First-principles data

[LDA] YSAG (Al3O12Sc2Y3): energy of formation = -3.77 eV/atom
[r2SCAN] η-Ni2OTi4: energy of formation = -1.15 eV/atom
[OFR2] U3Si in I4/mcm: energy of formation = -0.22 eV/atom; vs observed: formation enthalpy -100 kJ/mol (fluorine bomb calorimetry)
[HSE06] BaTm2CuO5 in Pnma: energy of formation = -2.88 eV/atom
[HSEsol] Na2ZnGe2Se6 in I4/mcm: energy of formation = -0.72 eV/atom
[revTPSS] Ba2HgS5 in Pnma: energy of formation = -1.24 eV/atom
[BLYP] 2H-S2Sn (remark: it relaxed far from the starting structure): energy of formation = -0.30 eV/atom; vs observed: formation enthalpy -150 kJ/mol (298 K, thermochemical tables)
[vdW-DF-cx] KAg2SbS4 in I-42m: energy of formation = -0.37 eV/atom
[r2SCAN0] B2 MgY: energy of formation = -0.10 eV/atom; vs observed: formation enthalpy -25.2 kJ/mol (powder)
[RPA] AlB2-type B2U, geometry: r2SCAN: energy of formation = -0.63 eV/atom; vs observed: formation enthalpy -164.4 kJ/mol (298.15 K, fluorine combustion calorimetry)
[HSEsol] wurtzite BeO: energy of formation = -2.95 eV/atom; vs observed: formation enthalpy -143.1 kcal/mol (298 K)
[r2SCAN0] Ba4Ga4Se12Sn in P-421c: energy of formation = -1.49 eV/atom